Computed values

Within r²SCAN, monoclinic MgPtAu2O4 (No. 10) is found to have a net magnetic moment of 0.00 μB per atom.
Measurements on Sb2O3 (cubic, Fd-3m) find a formation enthalpy of -708.8 kJ/mol (298 K). monoclinic Sb2O3 (No. 14) was studied in r²SCAN, where its formation energy equals -1.39 eV per atom.
Experiment gives NiSe2 (pyrite, Pa-3) a density of 6.72 g/cm³ (powder, 298 K, pycnometry). Within r²SCAN, pyrite-type NiSe2 (No. 205) (no spin) is found to have a density of 6.95 g/cm³, a cohesive energy of 3.49 eV/atom and a states at Fermi level of 0.659 per eV per atom.
Within r2SCAN+U, Ti9O11 (P1) is found to have a largest atomic moment of 1.16 μB and a magnetisation of 0.11 T.
orthorhombic Mg2In2O5 (No. 63) was studied in r²SCAN, where its net magnetic moment equals 0.00 μB per atom.
Within r2SCAN+D4, monoclinic LiOH·3H2O (No. 9) is found to have a net magnetic moment of 0.00 μB per atom.
hexagonal La(OH)3 (P63/m) was studied in r²SCAN, where its volume equals 10.2 Å³ per atom.
Within r²SCAN, trigonal Zr2Ge2N5 (No. 164) is found to have a volume of 12.2 Å³ per atom.
orthorhombic CaLu4Au5 (No. 63) was studied in r²SCAN, where its bulk modulus equals 88 GPa.
Measurements on KAg(NO3)2 (P21/c) find a volume of 14.08 Å³/atom (diffraction). Within r2SCAN+rVV10, rhombohedral KAg(NO3)2 (No. 148) is found to have a volume of 14.4 Å³ per atom.
Within r2SCAN+rVV10, trigonal In3SbSeS2 (No. 156) is found to have a volume of 28.6 Å³ per atom.
monoclinic AlB2AsO6 (No. 5) was studied in r²SCAN, where its volume equals 12.7 Å³ per atom.
Li2ZnS2 (R3m) (no spin) was studied in r²SCAN, where its density equals 2.72 g/cm³ and its cohesive energy equals 3.38 eV/atom.
rhombohedral GaVO3 (No. 148) was studied in r2SCAN+rVV10, where its net magnetic moment equals 0.00 μB per atom.
triclinic NdTcB2O8 (No. 1) was studied in r2SCAN+rVV10, where its formation energy equals -2.46 eV per atom.
Within r2SCAN+rVV10, rhombohedral PbBi2HgTe5 (No. 160) is found to have a volume of 34.8 Å³ per atom.
orthorhombic MoBr2F (No. 63) (element: Mo) was studied in PBEsol+U+V (U and V by linear response), where its band gap by PBEsol+U+V equals 2.99 eV.
triclinic K3SrTlSn3 (No. 2) was studied in r²SCAN, where its formation energy equals -0.39 eV per atom.
Within GGA-PBEsol, hexagonal Sc6CoBi2 (No. 189) is found to have a formation energy of -0.51 eV per atom.
Within HSE06, monoclinic LiGaI3 (No. 11) is found to have a computed least direct gap of 3.34 eV.
Mn2MoO5 (I41/amd) was studied in r²SCAN, where its formation energy equals -2.00 eV per atom.
monoclinic K3TlO3 (No. 12) was studied in an optimally tuned hybrid (PBE-based, with a spin-orbit correction), where its computed excess of the least direct gap over the band gap, by the optimally tuned hybrid equals 0.00 eV.
Within GGA-PBE, hexagonal Ti3Fe3BeSi2 (No. 189) is found to have a density of 5.60 g/cm³, an energy above competing phases of 30 meV/atom, a cohesive energy of 5.42 eV/atom and a states at Fermi level of 0.35 per eV per atom.
orthorhombic Hf2Zr (No. 51) was studied in r²SCAN, where its formation energy equals 0.00 eV per atom.
hexagonal RbCdSb (No. 187) was studied in r2SCAN+rVV10, where its Debye mean of the sound speeds equals 1.94 km/s, its highest sound speed in any direction equals 3.95 km/s, its lowest sound speed in any direction equals 1.41 km/s, its acoustic impedance of a polycrystal equals 14.9 MRayl and its least lattice thermal conductivity at 300 K by Cahill's model equals 0.33 W/(m K).
LiY2CuSe4 (P3m1) was studied in r²SCAN, where its net magnetic moment equals 0.00 μB per atom.
Within r²SCAN, rhombohedral Sr2MgWO6 (No. 148) is found to have a net magnetic moment of 0.00 μB per atom.
Within r²SCAN, orthorhombic MnBeB (No. 63) is found to have a net magnetic moment of 0.00 μB per atom.
Within r²SCAN, orthorhombic Ba2Os2Ir2B (No. 44) is found to have a formation energy of 0.11 eV per atom.
Within r2SCAN+rVV10, RbMnFeS3 (C2/c) is found to have a density of 3.38 g/cm³, an energy above competing phases of 32 meV/atom and a cohesive energy of 4.11 eV/atom.
hexagonal La2Ac3Te3 (No. 193) was studied in r2SCAN+rVV10, where its volume equals 34.2 Å³ per atom.
Within r²SCAN, rhombohedral CaHgO2 (No. 166) is found to have a density of 6.56 g/cm³, an energy above competing phases of -110 meV/atom and a cohesive energy of 3.98 eV/atom.